Calculated properties

Q: What does r2SCAN meta-GGA give for K<sub>2</sub>Sn<sub>2</sub>O<sub>3</sub> (101) [P4<sub>2</sub>/nnm, no. 134]?
A: The specific surface energy is 0.55 J/m2.

Q: What does r2SCAN+rVV10 give for Pb<sub>2</sub>HfS<sub>4</sub> [Pbam, no. 55]?
A: The net spin moment is 0.00 μB per atom.

Task: estimate the r2SCAN meta-GGA result for Tl2Hf7N6 [R-3m].
Answer: atomic volume 14.2 Å³/atom

Task: estimate the r2SCAN meta-GGA result for Nb<sub>2</sub>Mo<sub>3</sub>O<sub>14</sub> [Pm, no. 6].
Answer: formation enthalpy -2.36 eV/atom

Q: What does an estimate of Ce³⁺'s light (r2SCAN+U ΔSCF and a learned potential's force constants, scaled to measurement) give for Y<sub>2</sub>NF<sub>3</sub> [I-42d, no. 122]?
A: The estimated photon energy of 5d → 4f emission from trivalent cerium is 2.95 eV.

Q: What does r2SCAN meta-GGA give for CoAlO<sub>3</sub> (100) [P2<sub>1</sub>/c, no. 14] (on: cation)?
A: The energy of adsorption of H<sub>2</sub>O at a metal or metalloid ion site is -1.46 eV, the energy of adsorption of NH<sub>3</sub> at a metal or metalloid ion site is -1.93 eV and the relative energy of adsorption ΔE<sub>ad</sub>(H<sub>2</sub>O) − ΔE<sub>ad</sub>(NH<sub>3</sub>) at a surface metal or metalloid ion is 0.47 eV.

Q: What does an optimally tuned hybrid (PBE-based) give for AlAs [P4<sub>2</sub>/mnm, no. 136]?
A: The tuned short-range exact-exchange mixing parameter is 30.8 % and the Wannier spread Ω of the orbital used for tuning is 2.93 Å².

Q: What does r2SCAN meta-GGA give for BaZn<sub>3</sub>(NH<sub>2</sub>)<sub>3</sub>ClF<sub>4</sub> [P1, no. 1]?
A: The formation enthalpy is -1.41 eV/atom.

Task: estimate the r2SCAN meta-GGA result for Hf2(O2)(PO4)2 [Cmce].
Answer: atomic volume 12.2 Å³/atom

Q: What does r2SCAN meta-GGA give for MnSn (210) [Pnma, no. 62]?
A: The work function Φ is 4.22 eV.

Task: estimate the r2SCAN meta-GGA result for Sr<sub>5</sub>NiCu<sub>4</sub> (010) [Cmcm, no. 63] (no spin).
Answer: work function Φ 2.30 eV

Q: What does evGW0 give for spinel ZnSc<sub>2</sub>Se<sub>4</sub>?
A: The calculated bandgap is 1.72 eV.
Experimentally, it has a band gap of 1.33 eV (powder, band-to-band photoluminescence peak).

Q: What does HSE06 hybrid DFT give for Ba<sub>5</sub>O(O<sub>2</sub>)<sub>4</sub> [C2/m, no. 12]?
A: The atomic volume is 17.5 Å³/atom.

Task: estimate the r2SCAN meta-GGA result for AgSc<sub>31</sub>Se<sub>32</sub>S<sub>16</sub> (10-1) [C2/m, no. 12].
Answer: specific surface energy 0.49 J/m2

Q: What does HSE06 hybrid DFT give for Cd<sub>2</sub>(NH<sub>3</sub>)F<sub>4</sub> [R-3m, no. 166]?
A: The calculated smallest direct gap is 5.22 eV and the calculated band gap with SOC is 4.53 eV.

Task: estimate the r2SCAN meta-GGA result for Ta<sub>3</sub>Ga<sub>2</sub>C<sub>2</sub> [R-3m, no. 166].
Answer: density 11.99 g cm⁻³, decomposition energy (negative if stable) 65 meV/atom, E<sub>coh</sub> per atom 6.88 eV/atom and Fermi-level density of states 0.33 per eV per atom